CsCl-type ruthenium aluminide, neutral Ru antisite on the Al site ($\mathrm{Ru_{Al}}$), 32-atom simulation cell; DFT-PBEsol; N(E) within ~0.4 eV of E$_{F}$ 0.814 states/eV per atom
Na2In3Sn3 (Pmmm); DFT-PBEsol; N(E) within ~0.4 eV of E$_{F}$ 0.477 states/eV per atom
TaWSSe$_{3}$ (P3m1), I substituting for Se ($\mathrm{I_{Se}}$) (site 2 of 3), 1 out of 12; PBE+D3(BJ); N(E) within ~0.4 eV of E$_{F}$ 0.280 states/eV per atom
ordered Ge$_{0.125}$Si$_{0.875}$ (R3), neutral Ge antisite on the Si site ($\mathrm{Ge_{Si}}$) (site 2 of 3), 32-atom simulation cell; DFT (r2SCAN); N(E) within ~0.4 eV of E$_{F}$ 0.095 states/eV per atom
Hf$_{4}$N$_{3}$ (I4/mmm); LAK; N(E) within ~0.4 eV of E$_{F}$ 0.397 states/eV per atom
bcc tungsten; DFT-PBEsol; N(E) within ~0.4 eV of E$_{F}$ 0.483 states/eV per atom; orientationally averaged unscreened plasma frequency 7.763 eV; bulk resistivity × MFP, directional mean 7.947 10⁻¹⁶ Ω m² [measured: plasma energy 6.4 eV; W (Im-3m): product of resistivity and mean free path 10.1 10⁻¹⁶ Ω m² (film, by Fuchs' model, Fuchs-Sondheimer fit of resistivity against thickness)]
HfZr2CN2 (P3m1); LAK; N(E) within ~0.4 eV of E$_{F}$ 0.284 states/eV per atom
ordered Ta$_{0.5}$Nb$_{0.5}$Ru$_{3}$ (P4/mmm), Ir substituting for Ru ($\mathrm{Ir_{Ru}}$) (next to 8 Ru and 4 Ta), 1 out of 24; DFT (r2SCAN); N(E) within ~0.4 eV of E$_{F}$ 1.052 states/eV per atom
ZrTi$_{2}$N$_{3}$ (C2/m), Hf substituting for Zr ($\mathrm{Hf_{Zr}}$), 1 out of 5; vdW-DF-cx; N(E) within ~0.4 eV of E$_{F}$ 0.423 states/eV per atom
TaSe2, Cl substituting for Se in a sheet, 4.17% Cl; DFT (LDA); N(E) within ~0.4 eV of E$_{F}$ 0.583 states/eV per atom
ordered W$_{0.5}$Mo$_{0.5}$Te$_{2}$ (P2$_{1}$/m), Sb substituting for W ($\mathrm{Sb_{W}}$), 1 out of 4; DFT-PBE; N(E) within ~0.4 eV of E$_{F}$ 0.424 states/eV per atom
C49 hafnium disilicide, neutral interstitial O atom ($\mathrm{O_{i}}$), 30-atom simulation cell; LAK; N(E) within ~0.4 eV of E$_{F}$ 0.225 states/eV per atom